HSE06 predicts that P2 S6 Sn2 (space group R3̄) has a calculated bandgap energy of 2.09 eV.
r2SCAN+rVV10 predicts that NaAu2P (space group I41/amd) has a calculated bandgap energy of 0.92 eV.
r²SCAN predicts that Cs2TlYI6 (space group Fm-3m) has a calculated bandgap energy of 3.46 eV.
HSE06 gives Ag5 S3 Tl1 (space group P6₃/mcm) a calculated bandgap energy of 1.20 eV.
r²SCAN predicts that Ir9 Mo2 U1 (space group R3̄m) has a calculated bandgap energy of 0.00 eV.
r²SCAN predicts that Li10Hg2S7 (space group Fmm2) has a calculated bandgap energy of 2.99 eV.
GW (G0W0 from HSE06) gives Cs1 H1 Se1 (space group P4/nmm) (start: HSE06) a calculated bandgap energy of 4.97 eV.
DD-r2SCANH with spin-orbit coupling gives Cu1 K1 Se1 (space group P6₃/mmc) a calculated bandgap energy of 1.57 eV.
r²SCAN gives Rb3Lu(PO4)2 (space group P-3m1) a calculated bandgap energy of 5.53 eV.
r²SCAN gives Cr1 O6 Sr2 W1 (space group I4/m) a calculated bandgap energy of 0.00 eV.
HSE06 gives Ba5 K2 Sb4 (space group P4̄2m) a calculated bandgap energy of 1.65 eV.
PBEsol gives O1 Zr2 (space group P3̄m1) a calculated bandgap energy of 0.00 eV.
r2SCAN+U gives Ba1 Co1 O6 Te1 (space group P6₃22) a calculated bandgap energy of 1.94 eV.
HSE06 predicts that AgCNO (space group Cmcm) has a calculated bandgap energy of 3.21 eV. Measurements on AgCNO (Cmcm) find an optical gap of 4.0 eV (optical).
HSE06 gives Au2 K4 O1 (space group I4/mmm) a calculated bandgap energy of 1.60 eV.
PBE gives Eu1 Li1 Te1 (space group Pnma) a calculated bandgap energy of 0.00 eV.